[PBEsol+D3(BJ)] rutile SnO2 (P42/mnm), +1% uniaxial strain along [001]: calculated bandgap = 0.82 eV [measured: SnO2 (P42/mnm): band gap = 3.5 eV (n-type electrode)]
[DFT (PBE)] ordered Co2Hf0.5Zr0.5Si2 (Cmmm, #65), +3% strain along the [010] axis, no transverse cell relaxation: calculated bandgap = 0.00 eV
[LAK] GaAlSb2 (P3m1), +0.5% uniaxial strain along [1-100]: calculated bandgap = 0.77 eV
[HSE06@PBE] CdZnS2 (P3m1), on the lattice of CdZnSe2: calculated bandgap = 2.01 eV
[SCAN] Ga3AlSb4 (R3m): calculated bandgap = 0.24 eV
[PBE+D3(BJ)] ordered Ga0.75Al0.25P (R3m, #160), at p = 1.5 GPa: calculated bandgap = 1.51 eV
[GW (G₀W₀@PBE)] w-BN, uniaxial strain ε = -1% along [11-20]: calculated bandgap = 6.63 eV [measured: unstrained BN (hexagonal, P63/mmc): band gap = 6.4 eV (approximate)]
[DFT (PBEsol)] FeS2Se2Zr2 (Cm, #8), +1% isotropic strain within the (001) plane: calculated bandgap = 0.00 eV
[GW (G₀W₀@LDA)] GeO4Zr (Cmmm, #65), uniaxial strain ε = +2% along [010]: calculated bandgap = 3.11 eV
[vdW-DF2] Au8S (F-43m, #216): calculated bandgap = 0.00 eV
[DFT (PBE)] CoFeNiPd (Pmmm, #47), uniaxial strain ε = +3% along [010]: calculated bandgap = 0.00 eV
[WC] GeNbSi3Ti (C2, #5), uniaxial strain ε = +1% along [100]: calculated bandgap = 0.00 eV
[optB86b-vdW] Ni (Fm-3m): calculated bandgap = 0.00 eV [measured: band gap = 0 eV (a metal, no gap)]
[HSE06@PBE] beta-N4Si3: calculated bandgap = 5.72 eV [measured: N4Si3 (amorphous): band gap = 5.0 eV (298 K)]
[BLYP] Nb3Ru4Ti (Cmmm, #65): calculated bandgap = 0.00 eV
[LAK] Li3TaTe4 (Pm-3m, #221): calculated bandgap = 0.00 eV